DFT results

orthorhombic NbAgRb2S4 (space group #70) | hybrid DFT (HSE06) | volume: 31 Å^3/atom; vs lab value: volume = 29.60 Å³/atom (diffraction)
AgCd2GaTe4 (space group Pm) | PET-MAD-S 1.6 (machine-learned potential) | volume: 33 Å^3/atom
Sn4Ge6S2Te5Se3 (space group Pm) | optB86b-vdW | volume: 27 Å^3/atom
orthorhombic NiFe4Mn2 (space group #44) | DFT-PBEsol (remark: doubtful: it relaxed to a cell whose proportions differ from the given one's by over 8%) | volume: 10 Å^3/atom
cubic IrRuMnNb (space group #216) | DFT (r2SCAN) | volume: 15 Å^3/atom
tetragonal V4MnTi7Zr4 (space group #107) | DFT-PBEsol | volume: 17 Å^3/atom
Zn4Te3Se (space group R-3m) | r²SCAN+D3(BJ) | volume: 27 Å^3/atom
trigonal Na5CsAs2 (space group #156) | DFT-PBEsol | volume: 30 Å^3/atom